B3LYP predicts that Ba6SbB3S12 [P2_1/c] (based on the r²SCAN-rVV10 crystal structure) (remark: it relaxed far from the starting structure) has a calculated band-gap energy of 3.84 eV.

rVV10 gives joegoldsteinite (Cr2MnS4) a calculated band-gap energy of 0.31 eV.

HSE predicts that Bi3FeMo2O12 [C2/c] has a calculated band-gap energy of 3.64 eV.

r2SCANh predicts that Nb2CuTl3Se12 [P2_1/c] has a calculated band-gap energy of 1.76 eV.

HSE06+D3 predicts that Sn3NaK3Se8 [P4/nbm] has a calculated band-gap energy of 2.40 eV. When Sn3NaK3Se8 (tetragonal) is measured, the band gap is 2.2 eV.

PBE0 gives MgFe2O4 [Imma] (on the r2SCAN+U structure) a calculated band-gap energy of 3.49 eV.

TASK gives NaBaP3O9 [P212121] (on the r2SCAN structure) a calculated band-gap energy of 8.26 eV.

G0W0@r2SCAN predicts that SnCdTl2Se4 [I-42m] (based on the r²SCAN-rVV10 crystal structure) has a calculated band-gap energy of 1.56 eV. Experimentally, it has a band gap of 1.39 eV (optical).